DFT results

intermetallic FeNi3Al4 in P4/mmm, #123 | r²SCAN | bulk modulus B0: 156 GPa
intermetallic BaLaZn10 in Pmmm, #47 | r²SCAN | bulk modulus B0: 67 GPa
intermetallic ScMg5In2 in Amm2, #38 | r²SCAN | bulk modulus B0: 50 GPa
strontium manganese zinc germanide Sr2MnZn3Ge4 in P-4m2, #115 | r²SCAN | bulk modulus B0: 65 GPa
La4Cu4O4Se3S in P4mm, #99 | r²SCAN | bulk modulus B0: 84 GPa
BaGe2F6 in C2/c, #15 | r²SCAN | bulk modulus B0: 26 GPa
intermetallic MnPt5Cu2 in I4/mmm, #139 | r²SCAN | bulk modulus B0: 219 GPa
zirconium cobalt iridium silicide Zr2CoIr3Si4 in P-4m2, #115 | r²SCAN | bulk modulus B0: 213 GPa
MnAgAu4Al2 in R-3m | r²SCAN | bulk modulus B0: 131 GPa
silver bismuth oxide AgBi3O6 in P2/m, #10 | r²SCAN | bulk modulus B0: 86 GPa
intermetallic SrMg2In9 in P4/mmm, #123 | r²SCAN | bulk modulus B0: 42 GPa
Hf8C4ON3 in R-3m, #166 | r²SCAN | bulk modulus B0: 254 GPa
trigonal LuH3 | r²SCAN | bulk modulus B0: 90 GPa [observed: bulk modulus 90 GPa (hexagonal (hcp metal sublattice), pressure derivative fixed at 4, equation of state fit)]
magnesium indium sulfide MgIn2S4 in I-42m, #121 | r²SCAN+rVV10 | bulk modulus B0: 37 GPa
zinc nickel tantalum oxide Zn2NiTa2O8 in C2/c, #15 | r²SCAN+U | bulk modulus B0: 156 GPa
Gd10Si8O3 in P6/mmm, #191 | r²SCAN | bulk modulus B0: 98 GPa
intermetallic Sc5Cu4Au in P4/mmm, #123 | r²SCAN | bulk modulus B0: 100 GPa
Ta4GeP in P4/mcc, #124 | r²SCAN | bulk modulus B0: 225 GPa
SrC2O4·H2O in P-1, #2 | r²SCAN | bulk modulus B0: 33 GPa
YTi2 in Cmcm | r²SCAN | bulk modulus B0: 63 GPa
intermetallic HfNi4Zn in F-43m, #216 | r²SCAN | bulk modulus B0: 194 GPa
Ni4Rh in I4/mmm | r²SCAN | bulk modulus B0: 224 GPa
magnesium tantalum oxide MgTa2O6 in Pbcn, #60 | r²SCAN | bulk modulus B0: 156 GPa [observed: MgTa2O6 (P42/mnm): bulk modulus 205.8 GPa (powder, high-pressure synchrotron X-ray diffraction)]
intermetallic SrMg7Ag5 in Imm2, #44 | r²SCAN | bulk modulus B0: 55 GPa
ScCrB4 in Pbam | r²SCAN | bulk modulus B0: 218 GPa
intermetallic Mg4NiAu2 in R-3m, #166 | r²SCAN | bulk modulus B0: 78 GPa
lithium manganese oxide LiMnO4 in Cmcm, #63 | r²SCAN | bulk modulus B0: 32 GPa
intermetallic V2WRu9 in R3m, #160 | r²SCAN | bulk modulus B0: 302 GPa
FeAu2 in I4/mmm | r²SCAN | bulk modulus B0: 148 GPa
intermetallic Zn3Al2 in R-3m, #166 | r²SCAN | bulk modulus B0: 87 GPa
niobium sulfide Nb3S4 in P-3m1, #164 | r²SCAN+rVV10 | bulk modulus B0: 78 GPa
platinum tin germanide Pt9Sn2Ge in P4/mmm, #123 | r²SCAN | bulk modulus B0: 224 GPa